Computed values

Within DFT (PBEsol), Cu4Cd3SnBi4 [P-43m] is found to have an electronic density of states near the Fermi level (within about 0.4 eV) of 0.348 states/eV per atom and a ΔH_mix relative to CuSnBi (F-43m) and CuCdBi (F-43m) of 9.533 meV per atom.
Within WC, the HfTi2Ga2 (1 0 0) surface [P4/mbm] (d_slab = 7.2 Å) is found to have a vacuum work function of 3.98 eV.
The (10-10) surface of LaAuS2 [R-3m] (7.7 Å film) was studied in DFT (r2SCAN), where its ionization potential equals 4.45 eV.
Within hybrid DFT (HSE06), neutral interstitial As in In2Al3PAs4 [I-4m2] (30-atom simulation cell) is found to have a computed largest gap near E_F of 0.780 eV and a computed HOMO-LUMO energy gap ΔE_HL of 0.000 eV.
Within hybrid DFT (HSE06), substitutional Sc on the Hf site (site 1 of 2) in Hf4Zr2C5 [R-3m] (site fraction 1/12) is found to have an electronic density of states near the Fermi level (within about 0.4 eV) of 0.255 states/eV per atom.
Substitutional Sr on the Ca site (20-fold site) in Ca3Pd2Au7 [C2/m] (site fraction 1/9) was studied in DFT (r2SCAN), where its electronic density of states near the Fermi level (within about 0.4 eV) equals 0.360 states/eV per atom.
MgHf3Ti2Ni6 [Immm] was studied in MACE-MPA-0 (machine-learned potential), where its formation energy from the elements equals -0.40 eV/atom.
The (10-10) surface of Y3Ag3Si2Ge [P-62m] (6.0 Å film) was studied in DFT (PBEsol), where its vacuum work function equals 3.10 eV.
Zr2MoSi2 [P4/mbm] was studied in HISS, where its average volume per atom equals 16.8 Å³ per atom.
Within DFT (PBEsol), B substituting for C in V4C2PS [P-6m2] (1 in 8) is found to have an energy of substitution of 0.09 eV.
Ge substituting for Mo in cubic perovskite BaMoO3 [Pm-3m] (14.3% Ge) was studied in DFT (r2SCAN), where its cell length a equals 4.022 angstrom, its average distance from the dopant site to its 6 nearest neighbors equals 1.933 angstrom and its change in average atomic volume equals -1.197 %.
Within DFT (PBEsol), a thin film exposing the (100) face of Ag8Ge (roughly 9 Å in thickness, outermost Ag sites occupied by Li) is found to have a mean nearest-neighbor separation of 2.695 angstrom, a vertical height h between the lowest and highest atoms of 6.847 angstrom and a nearest-neighbour separation between a substitutional atom and the host film of 2.653 angstrom.
CdP2 [Pna21] was studied in hybrid DFT (HSE06), where its computed largest gap near E_F equals 2.127 eV and its computed HOMO-LUMO energy gap ΔE_HL equals 2.127 eV. In the lab, CdP2 (P43212) shows a band gap of 2.06 eV (single crystal, 300 K).
LaYSbO2 [I4mm] was studied in HSE12, where its computed E_gap equals 0.00 eV.
Within DFT (PBEsol), the TaNb2Al9 (1 0 0) surface [C2/m] (d_slab = 4.3 Å) is found to have a surface energy of 2.36 J m⁻².
Within SOGGA, Pt substituting for Co in Heusler FeCo2Ge [Fm-3m] (1 in 16) (remark: doubtful) is found to have a spin polarization P close to the Fermi level of -67.14 %.
The neutral Cl vacancy (site 1 of 3) in TlMo2O2Cl7 [Pmmn] (24-atom cell, chemical potentials of the pure elements) was studied in r2SCAN+rVV10, where its energy of formation equals 2.56 eV.
The neutral Si vacancy (10-fold site) in Mn6B2Si [Immm] (36-atom simulation cell) was studied in HSE12, where its electronic density of states near the Fermi level (within about 0.4 eV) equals 0.311 states/eV per atom, its spin polarization P close to the Fermi level equals -12.21 %, its cell spin magnetic moment equals 73.99 Bohr magnetons and its largest single-site spin moment (m_max) equals 3.438 Bohr magnetons.
Within HISS, the (100) surface of Rb2PdSSe [Cmc21] (7.4 Å film) is found to have a computed minimum vertical band gap of 1.577 eV.
Cl substituting for F (site 3 of 4) in SrY2F8 [C2] (1 in 24) was studied in hybrid DFT (HSE06), where its computed largest gap near E_F equals 8.137 eV and its computed HOMO-LUMO energy gap ΔE_HL equals 8.137 eV.
Within rVV10, a sheet of PbCdSn2S4 [Pm] (1 layer) is found to have a computed minimum vertical band gap of 0.752 eV.
Within DFT (r2SCAN), the TaCo2Al5 (1 0 0) surface [I4/mmm] (d_slab = 9.7 Å) is found to have a surface energy of 2.19 J m⁻².
Sr2CaAsPO8 [R3m] was studied in DFT-LDA (remark: doubtful: it includes the strain energy of another functional's geometry), where its ΔH_mix relative to Sr2CaP2O8 (R-3m) and Sr2CaAs2O8 (R-3m) equals 9.486 meV per atom.
YRuO3 [Pnma] was studied in DFT (PBEsol) (remark: without LO-TO splitting), where its highest-frequency Γ mode without LO–TO splitting equals 589 cm⁻¹.